- RbCoF4 in Cm: r2SCAN+U calculated band gap 1.5 eV
- Cs2LiCr3F12 in R-3m: r2SCAN+U (remark: the magnetic order is undecided) maximum on-site magnetic moment 2.37 μB, spontaneous magnetization 0.39 T, energy gain of the FM state over the most stable alternative spin configuration 0.0 meV per magnetic atom
- Rb2HgO2 in I4/mmm: r²SCAN density 5.50 g/cm3, E_compound − E_competing phases -248 meV atom⁻¹, cohesive energy per atom 2.68 eV atom⁻¹
- Mn5Rh7Te2 in R-3m: r²SCAN density 9.81 g/cm3, E_compound − E_competing phases 26 meV atom⁻¹, cohesive energy per atom 4.58 eV atom⁻¹, electronic DOS g(EF) 0.25 per eV per atom
- Ba3CoFe2O9 in P63mc: r²SCAN E_form -2.2 eV atom⁻¹
- UOsSn in F-43m: PBE volume 24 Å³ per atom
- KLa(O2)2 in I-42d: r²SCAN net magnetic moment μ 0.0 Bohr magnetons per atom
- Lu2GaAlO6 in Ibca: HSE06 calculated band gap 5.5 eV
- Cd4Br3Cl5 in P-3m1: HSEsol calculated band gap 4.4 eV
- YPt2B in P6222: r²SCAN G 54.8 GPa, E 149 GPa
- NaLiS in P213: r2SCANh volume 20 Å³ per atom
- Cs3LiSn4 in Pmmn: PBE net magnetic moment μ 0.0 Bohr magnetons per atom
- RbNaY2O4 in P2/m: HSE06 calculated band gap 5.1 eV
- KGdPdO3 in C2/m: r²SCAN volume 15 Å³ per atom; vs experiment: volume 15.04 Å³/atom (294 K, diffraction)
- BaLu2MgO5 in Immm: r²SCAN net magnetic moment μ 0.0 Bohr magnetons per atom
- GdFeC2 in Amm2: r²SCAN E_form -0.2 eV atom⁻¹
- KAu in P63/mmc: r²SCAN density 5.32 g/cm3, cohesive energy per atom 2.36 eV atom⁻¹
- HfNiB in F-43m: PBE E_form -0.3 eV atom⁻¹
- CeMg2C2 in P-3m1: r²SCAN E_form 0.0 eV atom⁻¹
- U3P2Se in C2/m: r²SCAN maximum on-site magnetic moment 2.35 μB, modulus of the electron spin polarization P(EF) 9 %
- AcCuSn in P63/mmc: r²SCAN volume 27 Å³ per atom
- Cu2(AsO4)Cl in P21/m: the filling of voids (a learned potential's choice of filling) inserted Li per f.u. 0.5
- ZrNbCo in Fddd: PBE density 8.00 g/cm3, cohesive energy per atom 6.26 eV atom⁻¹, electronic DOS g(EF) 1.10 per eV per atom
- KLaZr2S6 in C2/m: HSE06 calculated band gap 2.8 eV